Calculated properties

* CuAl₂O₄ spinel: DFT (PBE) spin moment at the Cu site 0.62 μ_B
* orthorhombic LiCuVO₄: PBE0 spin moment at the Cu site 0.76 μ_B; vs experiment: ordered moment = 0.31 μB (orthorhombically distorted inverse spinel, single crystal, for Cu, elastic neutron diffraction)
* Ba₂CuTeO₆ (C2/m, #12): vdW-DF-cx spin moment at the Cu site 0.52 μ_B
* BaCuB₂O₅ (C2, #5): PBE+D3 spin moment at the Cu site 0.60 μ_B
* Cs₂CuCl₄ (Pnma, #62): rev-vdW-DF2 spin moment at the Cu site 0.49 μ_B
* Ba₂Cu₃O₄Cl₂ (I4/mmm, #139): r2SCANh spin moment at the Cu site 0.70 μ_B; vs experiment: ordered moment = 0.58 μB (for Cu, 5 K, neutron powder diffraction)
* dioptase (CuSiO₃·H₂O): LAK spin moment at the Cu site 0.74 μ_B
* monoclinic CuO: r2SCAN+D3 spin moment at the Cu site 0.58 μ_B; vs experiment: ordered moment = 0.68 μB (for Cu, roughly, at a low temperature)
* trippkeite (CuAs₂O₄): optB86b-vdW spin moment at the Cu site 0.62 μ_B
* T′-Nd₂CuO₄ (I4/mmm, #139): optB88-vdW (remark: 4f moments left out) spin moment at the Cu site 0.06 μ_B; vs experiment: ordered moment = 0.46 μB (for Cu, 80 K, neutron powder diffraction)
* Cu₄O₃ (I4₁/amd, #141): r2SCAN+D4 spin moment at the Cu site 0.57 μ_B; vs experiment: ordered moment = 0.46 μB (for Cu, on Cu²⁺, the only magnetic site, by neutron diffraction, on a natural single crystal)
* orthorhombic Ba₂YCu₃O₇: BLYP spin moment at the Cu site 0.00 μ_B
* triclinic CuWO₄: revPBE (remark: it relaxed far from the starting structure) spin moment at the Cu site 0.57 μ_B; vs experiment: ordered moment = 0.67 μB (triclinic cuproscheelite, for Cu)
* Cu₃Mg(OH)₆Cl₂ (P3̄m1, #164): DFT-LDA spin moment at the Cu site 0.58 μ_B
* monoclinic CuF₂ (P2₁/c, #14): HSE06+D3 spin moment at the Cu site 0.82 μ_B; vs experiment: ordered moment = 0.75 μB (monoclinic distorted rutile, for Cu, neutron powder diffraction)
* chalcanthite (CuSO₄·5H₂O): revTPSS spin moment at the Cu site 0.72 μ_B
* Rb₂CuCl₄ (Cmce, #64): revPBE+D3 spin moment at the Cu site 0.53 μ_B
* Sr₂CuO₂Cl₂ (I4/mmm, #139): DFT-LDA spin moment at the Cu site 0.00 μ_B; vs experiment: ordered moment = 0.34 μB (K2NiF4 type, single crystal, for Cu, 10 K, neutron diffraction)
* YBCO-124 (Ba2YCu4O8): revPBE+D3 spin moment at the Cu site 0.00 μ_B
* Cu₂O(SO₄) (C2/m, #12): DFT (PBEsol) spin moment at the Cu site 0.48 μ_B; vs experiment: ordered moment = 0.86 μB (monoclinic dolerophanite, for Cu, 1.5 K, neutron powder diffraction)
* BaNd2CuO5 (P4/mbm): PBE+D3 (remark: 4f moments left out) spin moment at the Cu site 0.55 μ_B
* CuV2S4 (Fd-3m): LAK spin moment at the Cu site 0.16 μ_B, spin moment at the V site 1.53 μ_B
* green phase BaDy₂CuO₅: r2SCAN+D3 (remark: 4f moments left out) spin moment at the Cu site 0.63 μ_B
* BaY2CuO5 (Pnma): HSE06+D3 spin moment at the Cu site 0.71 μ_B; vs experiment: ordered moment = 0.55 μB (orthorhombic Pnma, for Cu, neutron diffraction)
* CuCd(SeO₃)₂ (P2₁/c, #14): MS2 spin moment at the Cu site 0.69 μ_B
* Sr₂CuO₂Br₂ (I4/mmm, #139): HSE06+D3 spin moment at the Cu site 0.67 μ_B
* tolbachite (CuCl₂) (C2/m, #12): DFT (r2SCAN) spin moment at the Cu site 0.57 μ_B; vs experiment: ordered moment = 0.5 μB (monoclinic layered, for Cu, 2 K, neutron powder diffraction)
* BiCu₃O₂(SeO₃)₂Cl francisite: DFT-LDA spin moment at the Cu site 0.51 μ_B
* BaHo₂CuO₅ (Pnma, #62): DFT (PBE) (remark: 4f moments left out) spin moment at the Cu site 0.54 μ_B